1. Y2GeAt2 (R-3m): r2SCAN+rVV10 formation enthalpy -1.29 eV atom⁻¹
2. intermetallic Mg12In6Ga (R-3, no. 148): r²SCAN formation enthalpy -0.04 eV atom⁻¹
3. intermetallic Cs3NaMg2Pb2 (Pm, no. 6): r²SCAN formation enthalpy -0.20 eV atom⁻¹
4. FeAl (P4/mmm): r²SCAN formation enthalpy -0.20 eV atom⁻¹ [measured: FeAl (Pm-3m): formation enthalpy = -50 kJ/mol, or -0.26 eV/atom (thermochemical measurement)]